Calculated properties

| Formula | Symmetry | Theory | Volume [Å3/atom] | experiment |
|---|---|---|---|---|
| PbF2 | Fm-3m | RPBE | 18.9 | volume 17.46 Å³/atom (diffraction) |
| rhombohedral Th3N4 | R-3m, No. 166 | B3LYP | 17.5 | volume 16.94 Å³/atom (diffraction) |